In the lab, LiGaO2 (Pna21) shows a volume of 10.75 Å³/atom (diffraction). When LiGaO2 in I-42d, #122 is calculated with r2SCAN+D3(BJ), the V/N is 11 Å³/atom.

When ordered Ba0.5Ca0.5AuZn in P-3m1, #164 is calculated with LDA, the V/N is 23 Å³/atom.

We ran HSE06 on Sb3AlN3P in P3m1, #156 and found that its V/N is 19 Å³/atom.

Measurements on unstrained PdCu (Pm-3m) find a volume of 13.34 Å³/atom (diffraction). When CsCl-type PdCu ((111)-plane biaxial strain: -0.5%) is calculated with r2SCAN, the V/N is 13 Å³/atom.

We ran r2SCAN+D3(BJ) on CuC2N3 in Cmcm, #63 and found that its V/N is 13 Å³/atom.

We ran HISS on Mg3GeO in Imma, #74 and found that its V/N is 15 Å³/atom.

We ran PBEsol on ordered Cd0.25Zn0.75Se0.75Te0.25 in Pmm2, #25 (ε_[010] = +1.2%, uniaxial) and found that its V/N is 25 Å³/atom.

When NbPd5Zn in P4/mmm is calculated with PET-OMat-S (machine-learned potential), the V/N is 16 Å³/atom.

When NbMo2C2N in Amm2, #38 is calculated with HSE06, the V/N is 10 Å³/atom.

We ran PBEsol on YAg4Al in F-43m, #216 and found that its V/N is 19 Å³/atom.

When ordered Sc0.25Ga0.25Al0.5N in P-42m, #111 (ε_[001] = -4.5%, uniaxial) is calculated with PBEsol, the V/N is 11 Å³/atom.

When ordered Ga0.4Al0.6Sb in R3m, #160 (at 4 GPa) is calculated with PBEsol, the V/N is 27 Å³/atom.

When Ti2SSeTe2 in P3m1 is calculated with HSE06+D3(BJ), the V/N is 22 Å³/atom.

We ran HSE06 on Ba2ZrSnO6 in Fm-3m, #225 (at 4 GPa) and found that its V/N is 14 Å³/atom.

We ran r2SCAN on In4Ga2Sb5As in P3m1, #156 and found that its V/N is 32 Å³/atom.

When POCl in P4/nmm, #129 is calculated with rev-vdW-DF2, the V/N is 14 Å³/atom.

Experimentally, LaFeGe3 (I4mm) has a volume of 19.01 Å³/atom (295 K, diffraction). We ran optB88-vdW on LaFeGe3 in I4mm, #107 and found that its V/N is 19 Å³/atom.

When ZnY2F8 in C2/m, #12 is calculated with LDA, the V/N is 12 Å³/atom.

We ran r2SCAN+SOC on ZrIr7 in Fm-3m and found that its V/N is 15 Å³/atom.

We ran LDA on CuBC4N4 in P-43m, #215 ((111)-plane biaxial strain: -2.4%) and found that its V/N is 15 Å³/atom.

We ran HSE12s+SOC on PtSi4C4Sn in P3m1 and found that its V/N is 13 Å³/atom.

We ran r2SCAN on Zr6InZn in Pm-3, #200 and found that its V/N is 22 Å³/atom.

We ran r2SCAN-L on AgScSO5 in C2/c, #15 and found that its V/N is 13 Å³/atom.

When CsCl-type CoSi is calculated with MS-B86bl, the V/N is 11 Å³/atom.

We ran PBEsol on Y10PN in P2/m, #10 ((001)-plane biaxial strain: +1%) and found that its V/N is 28 Å³/atom.

We ran r2SCAN on ordered PbSe0.5Te0.5 in P4/nmm, #129 and found that its V/N is 32 Å³/atom.

When ordered Ga0.5Al0.5N in R3m, #160 (ε_[11-20] = +0.5%, uniaxial) is calculated with r2SCAN, the V/N is 11 Å³/atom.

We ran r2SCAN on Au2Ga2P2SbAs in P2 and found that its V/N is 23 Å³/atom.

We ran PBEsol on CsSnFBr2 in P21/m, #11 (at 3 GPa) and found that its V/N is 27 Å³/atom.

We ran HSE12 on Cs5RbCl2Br4 in C2/m, #12 and found that its V/N is 46 Å³/atom.

When CsCuTe in P21/m, #11 is calculated with LDA, the V/N is 39 Å³/atom.

When BeHg2Te3 in Cmc21, #36 is calculated with MACE-MPA-0+D3(BJ) (machine-learned potential), the V/N is 30 Å³/atom.